RhBaTeF in P4/nmm; DFT-r2SCAN; cell volume per atom 22.9 Å3/atom
K2CrF5 in P4/mmm; r2SCAN+U+rVV10; cell volume per atom 16.4 Å3/atom
HgKP in P6₃/mmc; DFT-PBE; cell volume per atom 28.9 Å3/atom
Zn₁₇Nd₂ in R3̄m; DFT-r2SCAN; cell volume per atom 15.9 Å3/atom [expt.: volume = 16.47 Å³/atom (diffraction)]
CdNa₂O₂ in Pna2₁; DFT-r2SCAN; cell volume per atom 14.2 Å3/atom
LaSrNI₂ in Ima2; r2SCAN+rVV10; cell volume per atom 32.1 Å3/atom
La4Ag4O9 in Cm; DFT-r2SCAN; cell volume per atom 17.9 Å3/atom
LiMn2Al in Fm-3m; DFT-r2SCAN; cell volume per atom 14.6 Å3/atom
ferric oxide in I2₁2₁2₁; r2SCAN+U; cell volume per atom 11.0 Å3/atom [expt.: Fe2O3 (R-3c): volume = 10.04 Å³/atom (diffraction)]
FeSr₂O₃Cl in P4/nmm; r2SCAN+U; cell volume per atom 15.9 Å3/atom [expt.: volume = 15.72 Å³/atom (diffraction)]
Ba₃FeC₃N₃ in P6₃/m; DFT-r2SCAN; cell volume per atom 20.6 Å3/atom
lithium dihydrogen phosphate in P2₁; DFT-r2SCAN; cell volume per atom 9.5 Å3/atom [expt.: LiH2PO4 (Pna21): volume = 10.29 Å³/atom (diffraction)]